Computed values

Formula & Space group & System & experiment & Functional & Remark & Result \\
\hline
CuHg2Be2InTe6 & C2 & interstitial H & - & r2SCAN+rVV10, against HSE06's band edges & - & E_C − E_D 0.86 eV; energy of the defect's acceptor level (E_VBM = 0) 0.64 eV; ionization energy of the deepest defect level, measured from the nearer band edge 0.64 eV; H⁺ interstitial formation energy at the valence band edge 1.17 eV \\
Zr5AgHg2 & P4_2/mcm & - & - & DFT (PBEsol) & - & crystal density 9.82 g/cm3; decomposition energy ΔE_d (compound minus competing phases) 40 meV atom⁻¹; DOS at the Fermi level 0.83 per eV per atom \\
BaTiN2 & R3 & - & - & r2SCAN meta-GGA & - & magnetization M 0.0 μB/atom \\
ThPdSn & F-43m & (100)-oriented surface, slab: large & - & the study of adsorption in HSE06+D4 (starting from r2SCAN's structures) & at this coverage & adsorption energy E_ads of CO calculated using HSE06 with the D4 dispersion correction -1.47 eV \\
Zn2Pt3O8 & P4_332 & - & - & HSE06 hybrid DFT & - & calculated band gap 2.5 eV \\
ZnBe3Te4 & R3m & (11-20)-oriented surface & - & r2SCAN+rVV10 & - & surface energy σ 0.5 J/m2 \\
ScTa2N3 & P63/mmc & - & - & r2SCAN meta-GGA & - & rigidity modulus 224 GPa; Young's modulus (Y) 544 GPa \\
Fe2Pt3Al & P2_1/m & (001)-oriented surface, slab: large & - & learned potential, on a structure that it relaxed and DFT didn't & - & machine-learning force field (MLFF) adsorption energy ΔE_ads of O at a geometry relaxed only with the MLFF -0.33 eV \\
Na3Sr2CaIn3O9 & C2 & - & - & r2SCAN meta-GGA & - & decomposition energy ΔE_d (compound minus competing phases) 28 meV atom⁻¹ \\
ZnSnF6 & Fm-3m & - & - & r2SCAN+rVV10 & - & E_f -2.7 eV/atom \\
Sc7IrMo8O32 & C2/m & - & - & HSE06 hybrid DFT & - & calculated band gap 1.7 eV \\
Hf3O3N2 & Cmcm & (110)-oriented surface & - & r2SCAN meta-GGA & - & valence band maximum below the vacuum level 5.6 eV \\
Pb6Y2HfSn2Te13 & P-1 & - & - & r2SCAN+rVV10 & - & volume per atom 34 Å³ per atom \\
orthorhombic NiGe & Pnma & - & volume 13.40 Å³/atom (diffraction) & r2SCAN-L & - & volume per atom 14 Å³ per atom \\
Y2ScN3 & P-3m1 & - & - & r2SCANh & - & calculated direct gap E_g^dir 1.61 eV; crystal density 5.43 g/cm3; decomposition energy ΔE_d (compound minus competing phases) 53 meV atom⁻¹ \\
KMgAs & P4/nmm & - & - & optB86b-vdW & - & E_f -0.7 eV/atom \\